{"compound": "BiSbTe3", "system": "neutral Sb_{Te} defect (next to 4 Bi and 2 Sb) in a sheet, supercell size: 20 atoms", "method": "PBE", "remark": "doubtful", "total spin moment per cell [Bohr magnetons]": 0.322, "max. atomic spin moment ms [Bohr magnetons]": 0.046}
{"compound": "FeIBr", "system": "two-dimensional structure", "method": "PBEsol", "magnetization M [μ_B/atom]": 1.33}
{"compound": "SnGeSeTe", "space_group": "P21/m", "system": "sheet, 4 layers", "method": "LDA", "calculated E_gap [eV]": 0.57}
{"compound": "InAlSb2", "space_group": "R3m", "system": "Cd_{Al} defect, site fraction 1/7", "method": "PET-OMAD-S (machine-learned potential)", "energy of substitution [eV]": 0.42}
{"compound": "manganese disulfide(001) surface", "space_group": "Pa-3", "system": "film thickness 10.9 Å", "method": "MACE-MPA-0 (machine-learned potential)", "surface formation energy [J/m2]": 0.77}
{"compound": "zinc-blende SiGe(110) surface", "system": "H-terminated 21.8 Å slab", "method": "PBE", "electron affinity χ [eV]": 3.65}
{"compound": "In4Al2P3Sb3", "space_group": "Cm", "method": "PBE", "B0 [GPa]": 49}
{"compound": "4H-silicon carbide(10-10) surface", "system": "H-terminated 5.4 Å slab", "method": "HSE06@PBE", "electron affinity χ [eV]": 1.50}
{"compound": "CuPt-ordered In2AsSb", "system": "Hg_{In} defect (next to 1 As and 3 Sb), site fraction 1/14", "method": "PBE", "mean density of states in a window of roughly ±0.4 eV centred on EF [states/eV per atom]": 0.145}
{"compound": "ZrRuN2(11-20) surface", "space_group": "R-3m", "system": "film thickness 10.0 Å", "method": "PET-OMat-S (machine-learned potential)", "surface formation energy [J/m2]": 2.41}
{"compound": "HfNI", "space_group": "R-3m", "system": "sheet, 2 layers", "method": "PBE", "VBM depth below vacuum [eV]": 5.00}
{"compound": "indium", "system": "film with its surfaces parallel to the (111) planes, slab thickness of about 9 Å", "method": "PBE", "remark": "doubtful", "total DOS at the Fermi energy [states/eV per atom]": 0.298}
{"compound": "Ga2SeS", "space_group": "P63mc", "system": "two-dimensional structure, number of layers: 1", "method": "GLLB-SC", "hole conductivity effective mass (directional harmonic mean) [m0]": 3.211}
{"compound": "tetragonal strontium hafnate(100) surface", "space_group": "I4/mcm", "system": "film thickness 5.7 Å", "method": "PBEsol", "average nearest-neighbor distance ⟨dNN⟩ [Å]": 2.081, "distance between the top and bottom atomic planes of the slab [Å]": 4.689, "minimum interatomic distance [Å]": 1.920}
{"compound": "GaAl3O6", "space_group": "R3", "system": "neutral Al vacancy (site 3 of 3), 70-atom cell", "method": "PBE", "total spin moment per cell [Bohr magnetons]": 3, "max. atomic spin moment ms [Bohr magnetons]": 0.326}
{"compound": "PbSiGe2(11-20) surface", "space_group": "P3m1", "system": "film thickness 6.2 Å", "method": "optB88-vdW", "work function [eV]": 4.03}
{"compound": "silicon-XII", "system": "As_{Si} defect (site 2 of 2), 6.25% As-doped", "method": "PBEsol", "unit-cell edge length a [Å]": 9.445, "unit-cell edge length c [Å]": 5.594, "mean distance between the dopant and its 4 nearest neighbours [Å]": 2.449, "volume change per atom [%]": 1.106}
{"compound": "iron", "system": "film with its surfaces parallel to the (111) planes, slab thickness of about 12 Å", "method": "PBE", "work function [eV]": 4.03}
{"compound": "HfSi2", "space_group": "Fddd", "method": "PBEsol", "atomic volume [Å^3/atom]": 15.7, "measured": "HfSi2 (Cmcm): volume 16.23 Å³/atom (diffraction)"}
{"compound": "TiSSe", "space_group": "P3m1", "method": "PBE+D3(BJ)", "mean density of states in a window of roughly ±0.4 eV centred on EF [states/eV per atom]": 0.271}
{"compound": "Zn4S3Te", "space_group": "Amm2", "method": "r²SCAN+D3(BJ)", "G_Hill [GPa]": 32.92, "Hill-averaged Young's modulus [GPa]": 85.70, "Poisson's ratio from the Hill-averaged bulk and shear moduli": 0.302, "polycrystalline longitudinal sound velocity [km/s]": 4.935, "polycrystalline transverse sound velocity [km/s]": 2.630, "θD from elastic constants [K]": 316.2}
{"compound": "rock-salt SnSb", "space_group": "Fm-3m", "system": "As substituting for Sn, 1 in 16", "method": "r2SCAN", "energy of substitution [eV]": 0.27}
{"compound": "theta-aluminum oxide(110) surface", "system": "film thickness 11.4 Å", "method": "PBE+D3(BJ)", "remark": "doubtful: it includes the strain energy of another functional's geometry", "surface formation energy [J/m2]": 2.39, "measured": "Al2O3 (phase not stated): mean surface energy 0.905 J/m² (face)"}
{"compound": "GaBN2", "space_group": "P3m1", "system": "neutral V_{B} defect, 36-atom cell, μi = μi(pure element)", "method": "PBEsol", "remark": "doubtful", "energy of formation [eV]": 6.21}